Formula & Space group & Case & Theory & Remark & Result & lab value \\
\hline
KInBr$_2$ & #164 & - & LDA & - & theoretical electronic band gap 2.50 eV & - \\
zinc telluride (ZnTe) & - & - & PBEsol+D3(BJ) & without LO-TO splitting & top zone-centre optical mode 198 cm^-1 & highest zone-centre phonon = 177 cm⁻¹ (zinc blende, single crystal, 300 K, off-resonance Raman) \\
NiCu & #187 & - & PBEsol & doubtful & D(E) averaged from about 0.2 eV below to about 0.2 eV above E$_F$ 0.822 states/eV per atom; spin polarisation near the Fermi level -15.67 % & - \\
ordered Zr$_{0.4}$Hf$_{0.6}$ & #166 & - & PBEsol & - & ρ 11.10 g/cc; mean distance to the closest neighbouring atom 2.974 Å; lattice constant a 4.943 Å; c lattice constant 15.23 Å; mean bond length between the Hf site and its 14 nearest neighbours 3.229 Å & - \\
MgZnBiI & P3m1 & - & SevenNet-0 (machine-learned potential) & doubtful: it relaxed to a cell whose proportions differ from the given one's by over 8% & Hill shear modulus 6.39 GPa; E$_{VRH}$ 17.85 GPa; single-crystal elastic constant C11 29.23 GPa; single-crystal elastic constant C12 23.78 GPa; single-crystal elastic constant C13 24.64 GPa; single-crystal elastic constant C33 70.60 GPa & - \\
spinel cadmium thioaluminate & - & - & r²SCAN & - & theoretical direct gap E$_g$,dir 3.010 eV & CdAl2S4 (tetragonal, I-4): band gap = 4.2 eV (approximate) \\
Ti$_4$CN$_3$ & #12 & uniaxially strained by -0.8% along [100] & optB88-vdW & - & D(E) averaged from about 0.2 eV below to about 0.2 eV above E$_F$ 0.377 states/eV per atom & - \\
ordered Hf$_{0.5}$Zr$_{0.25}$Ti$_{0.25}$O$_2$ & #6 & - & GW (G0W0@PBE) & - & theoretical electronic band gap 4.87 eV & - \\
MgIn$_2$GeO$_6$ & #123 & - & MACE-MPA-0 (machine-learned potential) & without LO-TO splitting & top zone-centre optical mode 791 cm^-1 & - \\
lithium metathioborate (LiBS$_2$) & #122 & - & MACE-MPA-0 (machine-learned potential) & without LO-TO splitting & top zone-centre optical mode 654 cm^-1 & - \\
w-boron nitride & #186 & -0.75% (0001) biaxial strain & GFN1-xTB (tight binding) & without LO-TO splitting & top zone-centre optical mode 1047 cm^-1 & unstrained BN (hexagonal, AA' stacking, P63/mmc): highest zone-centre phonon = 1367 cm⁻¹ (infrared spectroscopy) \\
CdZr$_2$NiIn & #65 & - & AM05 & doubtful: it includes the strain energy of another functional's geometry & ΔH$_f$ -0.33 eV per atom & - \\
WMo3Se8 & P-6m2 & +4.5% shear strain between [0001] and [11-20] & PBE+D3(BJ) & without LO-TO splitting & top zone-centre optical mode 350 cm^-1 & - \\
potassium arsenite (KAsO$_2$) & #57 & -1% (100) biaxial strain & PW91 & - & energy difference ΔE with respect to the unstrained lattice 1.037 meV per atom; mean in-plane stress σ$_∥$ (positive = tensile) -0.869 GPa & - \\
NbW$_4$MoC$_6$ & #187 & -2% (0001) biaxial strain & revPBE & - & D(E) averaged from about 0.4 eV below to about 0.4 eV above E$_F$ 0.253 states/eV per atom & - \\
ThLa & #221 & - & SevenNet-0 (machine-learned potential) & - & average volume per atom 33.6 Å^3/atom & - \\
Fe$_3$Co$_4$Ni$_2$Si$_3$ & #164 & +1% (0001) biaxial strain & PBE & - & lattice constant a 4.013 Å; c lattice constant 9.699 Å; ρ 7.426 g/cc; mean distance to the closest neighbouring atom 2.412 Å; minimum first-shell coordination distance d$_{min}$ of Si 2.394 Å; maximum first-shell bond length around silicon 2.831 Å & - \\
CoNi$_4$Si$_{10}$ & #87 & -1% (001) biaxial strain & r²SCAN & - & out-of-plane strain ε$_⊥$ for the (001) orientation 1.221 % & - \\
ordered Hg$_{0.5}$Zn$_{0.5}$S$_{0.375}$Te$_{0.625}$ & #156 & uniaxially strained by +1.2% along [1-100] & Stillinger-Weber (force field) & - & average volume per atom 27.2 Å^3/atom & - \\
VWO$_5$ & #107 & at 5 GPa & r²SCAN & - & lattice constant a 5.075 Å; c lattice constant 8.688 Å; ρ 4.671 g/cc; mean distance to the closest neighbouring atom 1.796 Å; minimum first-shell coordination distance d$_{min}$ of W 1.798 Å; maximum first-shell bond length around tungsten 1.861 Å & - \\
ordered W$_{0.5}$Mo$_{0.5}$ & #67 & (001) in-plane biaxial strain of +1.6%, no out-of-plane cell relaxation & LDA & - & D(E) averaged from about 0.2 eV below to about 0.2 eV above E$_F$ 0.562 states/eV per atom; energy difference ΔE with respect to the unstrained lattice 17.31 meV per atom; mean in-plane stress σ$_∥$ (positive = tensile) 10.71 GPa & - \\
CaSrSn2O6 & P4/mmm & - & PBEsol & - & conduction-band effective mass 0.21 m_0 & - \\
α-germanium telluride & #160 & - & r²SCAN & - & theoretical direct gap E$_g$,dir 0.847 eV & - \\
lithium ditungstate (Li$_2$W$_2$O$_7$) & #2 & -2% (001) biaxial strain & optB88-vdW & doubtful & hole effective mass (harmonic mean over directions) 4.732 m_0 & - \\
KSn3P3 & Pnma & -3.6% uniaxial strain along [010] & HSE06@PBE & - & theoretical electronic band gap 1.83 eV & - \\
Li$_2$TaOsO$_6$ & #146 & - & PBEsol & - & lattice constant a 5.130 Å; c lattice constant 13.59 Å; ρ 7.738 g/cc; mean distance to the closest neighbouring atom 1.961 Å & - \\
Ga$_3$B$_2$As$_4$Sb & #160 & -1% (0001) biaxial strain & PBE & - & lattice constant a 3.832 Å; c lattice constant 48.30 Å; ρ 5.289 g/cc; mean distance to the closest neighbouring atom 2.283 Å; minimum first-shell coordination distance d$_{min}$ of B 2.084 Å; maximum first-shell bond length around boron 2.300 Å & - \\
Hf$_3$VCN$_3$ & #107 & - & PBEsol & doubtful & average volume per atom 11.0 Å^3/atom & - \\
hafnium disulfide (HfS$_2$) & #137 & - & PBE0@PBE & - & theoretical electronic band gap 2.17 eV & HfS2 (P-3m1): band gap = 2.06 eV (an indirect gap, at 20 K, by optical transmittance and thermoreflectance, on a single crystal) \\
ordered ZrS$_{1.5}$Se$_{0.5}$ & #8 & - & LDA & - & average volume per atom 21.6 Å^3/atom & - \\
Cu$_3$Se$_2$Te & #156 & - & PBE & - & D(E) averaged from about 0.4 eV below to about 0.4 eV above E$_F$ 0.346 states/eV per atom & - \\
TaMo$_2$C$_3$ & #187 & uniaxially strained by -1.6% along [0001] & PBE & - & average volume per atom 10.7 Å^3/atom & - \\